Computed values

Within HSE06@PBE, the (110) surface of orthorhombic tridymite (SiO2) in C2221 (13.2 Å film) is found to have a computed direct band gap of 3.502 eV. As measured, bulk SiO2 (P42/mnm) has an optical gap of 8.75 eV (single crystal, 290 K, optical absorption threshold). Within HSE06, the (001) surface of rutile-type CaBr2 in P42/mnm (8.8 Å film) is found to have a computed E_gap of 5.32 eV.